Calculations on cubic Laves phase EuRh2 ((001) plane strained biaxially by -3.6%) with PBEsol yield a V/N of 17.1 A^3/atom. When unstrained EuRh2 (Fd-3m) is measured, the volume is 17.73 Å³/atom (diffraction).
Calculations on HgZn2SeTe2 in C222 with BLYP yield a density of states within about 0.2 eV of the Fermi energy of 0.024 states/eV per atom.
Calculations on Mg2Y2Rh4SnSi3 in C2/m, no. 12 (ordered P-1 structure with 46% unlike-atom pairs) with r2SCAN yield a ΔHf of -0.87 eV/atom.
Calculations on NaHg2GaO4 in I-42m with HSE12 yield a V/N of 15.3 A^3/atom.